Crystal	Symmetry	System	Method	Remark	Result	lab value
C2H6Hg2O6S2	C2/c, #15	-	r²SCAN+D3(BJ)	doubtful	reciprocal of the direction-averaged inverse hole effective mass 1.214 mₑ	-
TiW2S8	P-3m1, #164	-	HSE06+D3(BJ)	-	calculated min. direct gap 0.793 eV	-
Hf2ZrPbO8	P-42m, #111	-	TPSS	-	volume 11.5 Å3/atom	-
TaRh	P4/nmm, #129	-	WC	-	mean density of states in a window of roughly ±0.2 eV centred on E_F 0.885 states/eV per atom	-
AlB2-type MgB2	P6/mmm	-	SCAN	-	volume 9.5 Å3/atom	volume 9.68 Å³/atom (diffraction)
Co2PtAl3	P3m1, #156	-	EAM (force field)	doubtful: it relaxed to a cell whose proportions differ from the given one's by over 8%	lowest optical phonon frequency at Γ (imaginary shown as negative) 56.00 cm^-1	-
Ta2NbN3	P-6, #174	(0001)-plane biaxial strain: +1.5%	PET-OMat-S (machine-learned potential)	-	strain-induced change in total energy 9.987 meV atom⁻¹; average in-plane stress (σ_xx + σ_yy)/2 (tensile > 0) 8.985 GPa	-
MnWP2	P63/mmc	-	DFT (PBEsol)	-	elastic stiffness coefficient c33 383.5 GPa; elastic stiffness coefficient c44 205.7 GPa; maximum local spin moment 1.578 Bohr magnetons; Hill-averaged Poisson ratio 0.232; polycrystalline longitudinal elastic wave velocity v_l 6.430 km/s; transverse sound velocity v_t of the polycrystalline aggregate 3.797 km/s	-
Cr2Ru	Fd-3m	at 1.5 GPa	CHGNet 0.3.0 (machine-learned potential)	-	volume 12.2 Å3/atom	-
RbScGaF7	Amm2, #38	-2.4% uniaxial deformation along [001]	hybrid DFT (HSE06)	-	calculated band gap 7.29 eV	-
1T-SnSe2	-	(10-10)-plane biaxial strain: +0.75%	HSE06+D3	-	calculated band gap 1.38 eV	unstrained SnSe2 (P-3m1): optical gap 1.21 eV (300 K, piezoreflectance)
Cu4In3Bi	Cm, #8	-	DFT (r2SCAN)	-	mean density of states in a window of roughly ±0.4 eV centred on E_F 0.333 states/eV per atom; ΔE vs. Pmm2 order -7.086 meV atom⁻¹	-
V5Ge	Cmmm, #65	(100)-plane biaxial strain: +0.75%	PET-OMat-S (machine-learned potential)	-	volume 13.6 Å3/atom	-
HfTa2N	P4/nmm, #129	-	DFT (r2SCAN)	-	elastic stiffness coefficient c33 364.6 GPa; elastic stiffness coefficient c44 96.50 GPa; Hill-averaged Poisson ratio 0.328; polycrystalline longitudinal elastic wave velocity v_l 4.726 km/s; transverse sound velocity v_t of the polycrystalline aggregate 2.389 km/s; θ_D from elastic constants 322.5 K	-
Sn2Si2CGe3	Cmm2, #35	-	DFT (r2SCAN)	-	volume 21.3 Å3/atom	-
Cd3S2Te	Cc, #9	-	hybrid DFT (HSE06)	-	calculated band gap 1.67 eV	-
NiSbSn	R-3m	-	PET-OMat-S (machine-learned potential)	without LO-TO splitting	ω_max(Γ) 144 cm^-1	-
NiO	-	sheet	hybrid DFT (HSE06)	-	maximum local spin moment 0.000 Bohr magnetons	-
Pb4SSe2Te	P-4m2, #115	-	DFT (PBEsol)	-	average electron effective mass 0.54 mₑ	-
CsCu2P	I4_1/amd, #141	at a pressure of 2 GPa	DFT (r2SCAN)	-	calculated min. direct gap 1.069 eV	-
MgV2S4	Fd-3m, #227	moments at tetrahedral angles	DFT (LDA)	-	maximum local spin moment 1.446 Bohr magnetons; ΔE vs. the state converged from a ferromagnetic initial guess 1.811 meV per V atom	-
Sc2C	P-3m1, #164	at a pressure of 4 GPa	DFT (LDA)	-	volume 16.3 Å3/atom	-
MnZnGa4O8	F-43m, #216	(111)-plane biaxial strain: +2%	HSE03	-	maximum local spin moment 4.534 Bohr magnetons	-
Fr3RbCu4	Pmmm, #47	(001)-plane biaxial strain: +0.5%	DFT (r2SCAN)	-	volume 40.3 Å3/atom	-